{"formula": "Ga3SbS4", "sg": "I4/mmm", "case": "ε_biax = -4.5% in the (001) plane, all other strains zero", "xc": "PBE", "remark": "doubtful", "N(E) within ~0.2 eV of E_F [states/eV per atom]": 0.424}
{"formula": "CoCuAl6", "sg": "P-6m2", "case": "pressurized to 2.5 GPa", "xc": "LAK", "N(E) within ~0.2 eV of E_F [states/eV per atom]": 0.339}
{"formula": "MgCd2Zn2Te5", "sg": "C2/m", "xc": "optB88-vdW", "N(E) within ~0.2 eV of E_F [states/eV per atom]": 0.425}
{"formula": "ZrNb3", "sg": "P2/m", "xc": "RPBE", "N(E) within ~0.2 eV of E_F [states/eV per atom]": 1.520, "mean Fermi speed [10⁵ m/s]": 3.502}
{"formula": "ZrTaSi2", "sg": "P2_1/m", "case": "-2.4% axial strain along [001] at fixed cross-section", "xc": "PBE", "N(E) within ~0.2 eV of E_F [states/eV per atom]": 0.447, "E_strain [meV atom⁻¹]": 7.864, "σ (uniaxial, tension positive) [GPa]": -6.611}
{"formula": "CoIr2Si6", "sg": "I4/mmm", "xc": "r2SCAN", "N(E) within ~0.2 eV of E_F [states/eV per atom]": 0.337}
{"formula": "Cu2GeHfO4", "sg": "P-3m1", "xc": "PBEsol", "N(E) within ~0.2 eV of E_F [states/eV per atom]": 0.302}
{"formula": "W3Ta3PtAg", "sg": "Pmmm", "case": "-1.5% biaxial strain in the (001) plane", "xc": "PBEsol", "N(E) within ~0.2 eV of E_F [states/eV per atom]": 0.793, "E_strain [meV atom⁻¹]": 8.929, "average in-plane stress (tensile positive) [GPa]": -5.965}
{"formula": "SnSe", "sg": "P42/mmc", "xc": "r²SCAN+rVV10", "N(E) within ~0.2 eV of E_F [states/eV per atom]": 0.530, "mean Fermi speed [10⁵ m/s]": 5.669}
{"formula": "Li2CrSe2", "sg": "P-4m2", "xc": "r²SCAN+rVV10", "N(E) within ~0.2 eV of E_F [states/eV per atom]": 0.386, "spin polarization around the Fermi energy [%]": 100, "maximum spin magnetic moment on a single atom [μ_B]": 3.769}
{"formula": "SrLaFe2O6", "sg": "R32", "xc": "PBE", "N(E) within ~0.2 eV of E_F [states/eV per atom]": 0.327, "spin polarization around the Fermi energy [%]": -47.20, "maximum spin magnetic moment on a single atom [μ_B]": 2.765}
{"formula": "ordered NbAs0.25P0.75", "sg": "Pmm2", "case": "biaxially strained by +2% in the (001) plane", "xc": "PBEsol", "N(E) within ~0.2 eV of E_F [states/eV per atom]": 0.153, "E_strain [meV atom⁻¹]": 14.26, "average in-plane stress (tensile positive) [GPa]": 7.201}
{"formula": "Ni3Pd", "sg": "Fm-3m", "xc": "r²SCAN+rVV10", "N(E) within ~0.2 eV of E_F [states/eV per atom]": 1.025, "mean Fermi speed [10⁵ m/s]": 3.501, "spin polarization around the Fermi energy [%]": -74.65, "maximum spin magnetic moment on a single atom [μ_B]": 0.795}
{"formula": "Ta2S5", "sg": "P2/m", "xc": "r2SCAN", "N(E) within ~0.2 eV of E_F [states/eV per atom]": 0.493, "energy per atom referenced to the C2/m structure [meV atom⁻¹]": 57.99}
{"formula": "SnGe2", "sg": "Pnnm", "xc": "vdW-DF", "N(E) within ~0.2 eV of E_F [states/eV per atom]": 0.533}
{"formula": "rock-salt chromium nitride", "xc": "LDA", "remark": "not the ground state", "N(E) within ~0.2 eV of E_F [states/eV per atom]": 1.096, "mean Fermi speed [10⁵ m/s]": 2.646, "spin polarization around the Fermi energy [%]": 55.56, "maximum spin magnetic moment on a single atom [μ_B]": 1.883, "measured": "ordered moment 2.4 μB (for Cr, in the orthorhombic phase below the Néel point, by neutron diffraction)"}
{"formula": "AuF", "sg": "I4/mmm", "xc": "LDA (VWN)", "N(E) within ~0.2 eV of E_F [states/eV per atom]": 1.001, "mean Fermi speed [10⁵ m/s]": 2.036}
{"formula": "MgC6", "sg": "P6/mmm", "xc": "optB88-vdW", "N(E) within ~0.2 eV of E_F [states/eV per atom]": 0.089}
{"formula": "BaSb2", "sg": "P21/m", "case": "+2.4% uniaxial strain along [001], other dimensions held", "xc": "PBEsol", "remark": "doubtful", "N(E) within ~0.2 eV of E_F [states/eV per atom]": 0.147}
{"formula": "Au3Hg2", "sg": "C2/m", "xc": "optB88-vdW", "N(E) within ~0.2 eV of E_F [states/eV per atom]": 0.273}
{"formula": "PtTl4", "sg": "Im-3m", "case": "pressurized to 3 GPa", "xc": "LAK", "N(E) within ~0.2 eV of E_F [states/eV per atom]": 0.634}
{"formula": "Nb2MoWS8", "case": "freestanding sheet", "xc": "LDA", "N(E) within ~0.2 eV of E_F [states/eV per atom]": 0.477}
{"formula": "niobium carbide", "sg": "R3m", "xc": "LDA", "N(E) within ~0.2 eV of E_F [states/eV per atom]": 0.448, "mean Fermi speed [10⁵ m/s]": 3.034}
{"formula": "bcc iron", "sg": "Im-3m", "xc": "RPBE", "N(E) within ~0.2 eV of E_F [states/eV per atom]": 0.998, "mean Fermi speed [10⁵ m/s]": 3.735, "spin polarization around the Fermi energy [%]": 40.52, "maximum spin magnetic moment on a single atom [μ_B]": 2.304, "measured": "ordered moment 2.2 μB (for Fe, polarized neutron diffraction)"}